Calculated properties

[AM05] Pb3HfZr2Se9 (space group P3m1), at 4 GPa (remark: doubtful: the gap is so narrow that the bands may be crossed or inverted): calculated E_g = 0.02 eV
[HSE06@PBE] M'-YTaO4 (space group P2/c), +2.4% biaxial strain in the (010) plane: calculated E_g = 5.90 eV; vs observed: YTaO4 (P2/c): optical gap 5.1 eV (at an unstated temperature, from absorption and luminescence, on a powder)
[BLYP] WHf4C5 (space group R-3m): calculated E_g = 0.00 eV
[PBE0@PBE] wurtzite CdS (space group P63mc), +2% uniaxial strain along [11-20]: calculated E_g = 2.80 eV; vs observed: unstrained CdS (hexagonal, P63mc): band gap 2.53 eV